Computed values

## orthorhombic Ga₂Pd₅Sr in Immm
r2SCAN meta-GGA results
cell volume per atom: 17.9 Å3/atom

## InGaSb2 in P-4m2
DFT (PBEsol) results
elastic constant C44: 16.99 GPa

## monoclinic NbS₈Sn₂Ti in P2/m
rev-vdW-DF2 results
cell volume per atom: 21.5 Å3/atom

## rhombohedral Ag₆O₆Se in R3̄
HSE06 hybrid DFT results
calculated Eg^dir: 1.468 eV

## BaIrAlO6 in P-31c
r2SCAN meta-GGA results
ΔHf: -1.95 eV/atom

## rhombohedral Co₅Mn₂ in R3̄m
r2SCAN meta-GGA results
cell volume per atom: 11.7 Å3/atom

## Co7Sn in Fm-3m, +2.4% uniaxial strain along [110]
DFT-LDA results
energy relative to the unstrained structure: 4.284 meV/atom
axial stress under uniaxial loading (tensile positive): 5.149 GPa

## rhombohedral CaGaZn₂ in R3̄m, lattice fixed to that of CaCu₂Ga
TM results
D(E) averaged from about 0.2 eV below to about 0.2 eV above EF: 0.440 states/eV per atom
average Fermi velocity: 6.708 10⁵ m/s

## rhombohedral Ta₅W₃ in R32, +2% strain along [0001], no Poisson relaxation
DFT (PBEsol) results
D(E) averaged from about 0.2 eV below to about 0.2 eV above EF: 1.104 states/eV per atom
energy relative to the unstrained structure: 6.204 meV/atom
axial stress under uniaxial loading (tensile positive): 5.727 GPa

## Ruddlesden-Popper Ba2SnO4 in I4/mmm, at 3 GPa
r2SCAN meta-GGA results
average electron effective mass: 0.40 m0

## tetragonal GeSc₂Te in I4̄2d
r²SCAN+D3(BJ) results
cell volume per atom: 31.5 Å3/atom

## monoclinic Br₂GeI in C2/m
PET-OMAD-S+D3(BJ) (machine-learned potential) results
cell volume per atom: 33.9 Å3/atom

## tetragonal MnPd₆Zr in P4/mmm
PET-OMat-S (machine-learned potential) results
elastic constant C44: 90.30 GPa
Poisson's ratio (Hill): 0.305
longitudinal wave speed cL in a polycrystal: 4.735 km s⁻¹
polycrystalline shear wave velocity: 2.507 km s⁻¹
θD from the mean sound velocity: 333.0 K

## W4Cr3 in R-3m
HSE06 hybrid DFT results
calculated bandgap: 0.00 eV

## tetragonal Al₂IrMn₂PtRh₂ in P4̄m2, P4̄m2 chemical order, 33% hetero-pairs
DFT (PBEsol) results
calculated bandgap: 0.00 eV

## tetragonal MoTa₆W in I4/mmm
EAM (force field) results
remark: without LO-TO splitting
highest Γ-point phonon frequency: 203 cm^-1

## rhombohedral Hg₂Mg₂SSe₃ in R3m, -0.75% axial strain in the [11̄00] direction
HSE06 hybrid DFT results
calculated Eg^dir: 0.920 eV
energy relative to the unstrained structure: 0.000 meV/atom
axial stress under uniaxial loading (tensile positive): -0.365 GPa

## cubic AlCo₂Mn in Pm3̄m
DFT (PBEsol) results
cell volume per atom: 11.2 Å3/atom

## triclinic C₄H₅NO₄S in P1̄
DFT-LDA results
calculated bandgap: 3.42 eV

## cubic CdNi₇ in Fm3̄m
DFT (PBEsol) results
cell volume per atom: 11.4 Å3/atom

## orthorhombic Au₄BiIn₂Sb in Amm2, +1.6% axial strain in the [010] direction
HSE06 hybrid DFT results
D(E) averaged from about 0.4 eV below to about 0.4 eV above EF: 0.327 states/eV per atom

## monoclinic HgSSnTe in P2/m, lattice fixed to that of PbSnSTe
DFT (PBEsol) results
calculated bandgap: 0.00 eV

## orthorhombic AlCo₃Mo₂ in Cmmm, 4 GPa
SevenNet-l3i5 (machine-learned potential) results
cell volume per atom: 12.5 Å3/atom

## monoclinic NiSi₂ in C2/m
DFT (PBEsol) results
cell volume per atom: 12.9 Å3/atom
experiment: NiSi2 (Fm-3m): volume 13.17 Å³/atom (diffraction)